compound  symmetry  system  theory  cell volume per atom [A^3/atom]  observed
hexagonal MoAl₅  P6₃22, no. 182  ε_[0001] = +2%, uniaxial  optB86b-vdW  15.5  unstrained MoAl5 (P6322): volume = 15.43 Å³/atom (diffraction)
hexagonal NbCo₆Ge₄Si₂  P-6m2, no. 187  -  vdW-DF-cx  12.4  -
tetragonal BaCuCoAs₂  I-4m2, no. 119  -1% (001) biaxial strain  MACE-MPA-0 (machine-learned potential)  20.8  -
In8P3As2Sb3  Pm  -  SevenNet-0 (machine-learned potential)  30.8  -
trigonal CoNiCu  P3m1, no. 156  ε_[11-20] = -1.6%, uniaxial  EAM (force field)  11.2  -
NaTl-type LiZn  Fd-3m, no. 227  -  PBEsol+D3(BJ)  13.1  volume = 15.14 Å³/atom (diffraction)
monoclinic Ni₂Cu₃  C2/m, no. 12  -  DFT (r2SCAN)  11.0  -
Co2Cu3Al2  R3m  +0.5% biaxial strain in the (0001) plane  DFT-PBEsol  12.1  -
rhombohedral Gd₃Cu₂Ga₇  R-3m, no. 166  -  PBE+U  18.6  -
rhombohedral LiBiSe₂  R-3m, no. 166  -  DFT-PBEsol  23.5  -
cubic Sr₂PbSnO₆  Fm-3m, no. 225  -  MACE-MPA-0 (machine-learned potential)  14.8  -
hexagonal Fe₂AsBr  P-6m2, no. 187  -  SevenNet-l3i5 (machine-learned potential)  16.6  -
cubic perovskite lead(II) zirconate  -  optimized from Pm-3m input geometry  DFT-PBE  14.6  PbZrO3 (Pbam): volume = 14.25 Å³/atom (300 K, diffraction)
triclinic SnGeSi₂O₈  P1, no. 1  +1.2% (001) biaxial strain  PET-OMAD-S (machine-learned potential)  15.6  -
tetragonal Ca₂FeNbO₆  P4/mmm, no. 123  -  SevenNet-l3i5 (machine-learned potential)  12.7  -
rhombohedral TiVO₃  R3c, no. 161  under 5 GPa pressure  PET-OMat-S (machine-learned potential)  10.6  -
trigonal ZnCdHgSe₃  P3m1, no. 156  -  DFT-PBEsol  26.4  -
trigonal GeBi₃SbTe₇  P3m1, no. 156  -  rev-vdW-DF2  32.9  -
monoclinic Re₂WMoTe₈  Pm, no. 6  under 1.5 GPa pressure  r2SCAN+rVV10  25.0  -
NbFeSb  F-43m  -  r2SCAN+rVV10  17.2  -
orthorhombic Ni₃Ag₂CuSn₂  Pmm2, no. 25  -  DFT (LDA)  14.2  -
trigonal Ba₂SrHf₃O₉  P-3m1, no. 164  -  DFT-PBEsol  14.1  -
NaCl-type ytterbium(II) sulfide  -  -  DFT (r2SCAN)  21.5  volume = 22.87 Å³/atom (diffraction)
hexagonal manganese monotelluride  -  ε_[1-100] = +1%, uniaxial  MACE-MPA-0 (machine-learned potential)  24.0  unstrained MnTe (P63/mmc): volume = 24.89 Å³/atom (diffraction)
cubic AuScGa₂  Fm-3m, no. 225  -  MACE-MPA-0 (machine-learned potential)  18.2  -
monoclinic La₂Ir₂Ga₃Sb₃  Cm, no. 8  -  DFT-PBE  23.3  -
orthorhombic MnCoNi₂  Pmmm, no. 47  -  MACE-MPA-0 (machine-learned potential)  11.4  -
NaBiTi2O6  C2/m  -1% biaxial strain in the (100) plane  DFT (r2SCAN)  15.1  -
β-niobium subnitride  -  -  PET-OMat-S (machine-learned potential)  13.8  -
Ge4SeTe3  C2/m  at 8 GPa  DFT-PBEsol  22.0  -
Zn3Ge3P4Br4  Imm2  -  DFT-PBE  24.6  -
tetragonal Zn₄GeSiO₈  I-4, no. 82  ε_[001] = -0.75%, uniaxial  DFT-PBEsol  11.7  -